Calculated properties

Ti₄Si₃Ge (#10) / DFT-PBEsol (remark: doubtful: it includes the strain energy of another functional's geometry) / energy of formation -0.58 eV/atom
alpha-quartz GeO₂ (#154) / DFT-PBEsol (remark: without LO-TO splitting) / top optical phonon 903 cm-1; vs expt.: highest zone-centre phonon 960 cm⁻¹ (Raman)
Lu₂TaNbO₈ (#3), biaxial ε_∥ = -1.2%, (010) plane / DFT-PBE / lattice constant a 5.028 Å / lattice constant b 5.607 Å / lattice constant c 5.202 Å / density 8.556 g/cm³ / mean distance to the nearest neighbour 1.967 Å / shortest distance from Nb to its first shell of neighbours 1.864 Å
RbSbF₆ (#148) / DFT-PBEsol (remark: without LO-TO splitting) / top optical phonon 614 cm-1
AgAl₃ (#12), C2/m before relaxation / WC / calculated band gap 0.00 eV
hexagonal InGaO3 (P63/mmc), +1.5% uniaxial strain along [0001], other dimensions held / DFT-PBEsol / static permittivity 13.1
GaAl₃P₂As₂ (#6), uniaxial strain ∥ [001]: +1.6% / HSE06@PBE / calculated smallest direct gap 1.980 eV
Pt3Cu2Hg3 (P4mm), +1% biaxial strain in the (001) plane / DFT-PBEsol / lattice constant a 4.099 Å / lattice constant c 7.758 Å / density 16.74 g/cm³ / mean distance to the nearest neighbour 2.716 Å / shortest distance from Hg to its first shell of neighbours 2.798 Å / longest distance from Hg to its first shell of neighbours 3.118 Å
Mo₂SSe₂Te (#156), biaxial ε_∥ = +0.75%, (0001) plane / GW (G0W0@PBE) (remark: doubtful) / calculated band gap 0.77 eV
zinc-blende ZnSe (#216) / DFT-PBEsol (remark: doubtful) / mean electronic relative permittivity 7.424 / long-wavelength refractive index (mean over directions) 2.725; vs expt.: electronic permittivity 6.2, refractive index 2.4 (infrared)
Zn₂BiVO₆ (#2) / PBE+U / net moment 0.00 μB/atom
Ga₄SeS₃ (#156), (0001)-plane biaxial strain: +1.5%, cell clamped out of plane / HSE06@PBE / calculated smallest direct gap 1.901 eV